DFT results

According to PBE+D3, ZnMg3O4 (space group Pm-3m, cubic) (uniaxial [110] strain of +0.5%) has a volume of 9.8 Å³/atom. At the PET-OMat-S (machine-learned potential) level, Ti2HfCN2 (space group P3m1, trigonal) shows a volume of 10.6 Å³/atom. At the PET-OMat-S (machine-learned potential) level, Al6NiCoRu (space group P-3m1, trigonal) (P-3m1-type order, 0% pairs of dissimilar atoms) shows a volume of 15.7 Å³/atom. At the DFT-PBE level, Co3PdSi4 (space group Pm, monoclinic) shows a volume of 12.5 Å³/atom. According to SevenNet-0 (machine-learned potential), TlPt5Si (space group P4/mmm, tetragonal) (biaxial ε_∥ = +1.5%, (001) plane) has a volume of 16.8 Å³/atom. At the DFT-PBEsol level, NiCoFe2 (space group Pmma, orthorhombic) shows a volume of 10.7 Å³/atom. According to DFT-PBE, Ge2BiIn3Se8 (space group C222, orthorhombic) has a volume of 26.4 Å³/atom. According to DFT-PBEsol, LaH3 (space group Fm-3m) (+1% uniaxial strain along [110]) has a volume of 10.4 Å³/atom. According to DFT-PBEsol, HgZnSSe (space group R3m, rhombohedral) (uniaxial [11-20] strain of -2%) has a volume of 23.7 Å³/atom. According to WC, ZnMgO2 (space group P3m1, trigonal) (biaxial ε_∥ = +1%, (0001) plane) has a volume of 12.0 Å³/atom. At the PET-MAD-S 1.6 (machine-learned potential) level, NbLaBa2O6 (space group C2/m, monoclinic) (biaxial ε_∥ = -1%, (100) plane) shows a volume of 15.9 Å³/atom. Measurements on unstrained NbLaBa2O6 (C2/m) find a volume of 16.10 Å³/atom (diffraction). At the DFT-PBEsol level, Nb3AsP2 (space group Cm, monoclinic) (Cm-type order, 42% pairs of dissimilar atoms) shows a volume of 16.1 Å³/atom. At the BLYP+D3 level, Cd2ZnTe3 (space group Cm) (-1% uniaxial strain along [001]) shows a volume of 33.7 Å³/atom. According to DFT-r2SCAN, TaBiSr2O6 (space group P4/mmm, tetragonal) has a volume of 15.2 Å³/atom. At the LAK level, Ti7C3N4 (space group I4mm, tetragonal) (1.5 GPa) shows a volume of 10.0 Å³/atom. At the AM05 level, PbK2O3 (space group Cmcm, orthorhombic) shows a volume of 19.1 Å³/atom. Experiment gives PbK2O3 (P63/mcm) a volume of 15.87 Å³/atom (diffraction). According to PET-OMat-S (machine-learned potential), Ni3PdSi4 (space group Pm, monoclinic) (uniaxial [001] strain of +2.4%) has a volume of 12.9 Å³/atom. According to SevenNet-l3i5 (machine-learned potential), TiSnO2 (space group P-6, hexagonal) has a volume of 14.6 Å³/atom. According to DFT-PBEsol, ZrTaTi2Si4 (space group Pmmm) has a volume of 15.4 Å³/atom. At the GFN1-xTB (tight binding) level, SnSi4C2Ge3 (space group Cm, monoclinic) (uniaxial [001] strain of -1%) shows a volume of 18.0 Å³/atom. At the PET-OMat-S+D3(BJ) (machine-learned potential) level, Sn2S3Se (space group P3m1, trigonal) (biaxial ε_∥ = +3%, (11-20) plane) shows a volume of 24.6 Å³/atom. According to DFT-r2SCAN, delta-MoN (space group P63mc, hexagonal) (uniaxial [0001] strain of -1%) has a volume of 10.0 Å³/atom. In the lab, unstrained MoN (P63mc) shows a volume of 10.01 Å³/atom (diffraction). According to MACE-MPA-0 (machine-learned potential), ZrTiSiGe (space group Pm) (at 6 GPa) has a volume of 16.3 Å³/atom. At the DFT-PBE level, cubic LaAlO3 (space group Pm-3m) (+0.8% biaxial strain in the (001) plane) shows a volume of 11.2 Å³/atom. Measurements on unstrained LaAlO3 (Pm-3m) find a volume of 11.08 Å³/atom (diffraction). At the DFT-PBEsol level, K5CuSe3 (space group P-62m) (+1.5% biaxial strain in the (0001) plane) shows a volume of 35.8 Å³/atom. According to DFT-PBE, SnGe (space group R-3m) has a volume of 29.9 Å³/atom. At the rev-vdW-DF2 level, MoTiS3Se (space group P3m1, trigonal) (biaxial ε_∥ = +1.5%, (0001) plane) shows a volume of 19.5 Å³/atom. At the DFT-r2SCAN level, SnAuZnLi (space group F-43m, cubic) (4.5 GPa) shows a volume of 16.6 Å³/atom. According to DFT-PBEsol, ZnYSi (space group P-62m, hexagonal) has a volume of 18.5 Å³/atom. At the revPBE+D3(BJ) level, orthorhombic ZnGeN2 (space group Pna21, orthorhombic) shows a volume of 11.5 Å³/atom. When ZnGeN2 (Pna21) is measured, the volume is 11.40 Å³/atom (diffraction). According to DFT (LDA), GaSbSe2Te (space group R3m, rhombohedral) has a volume of 24.7 Å³/atom. At the DFT-PBEsol level, Hf6TaC4N3 (space group R3m) shows a volume of 11.7 Å³/atom.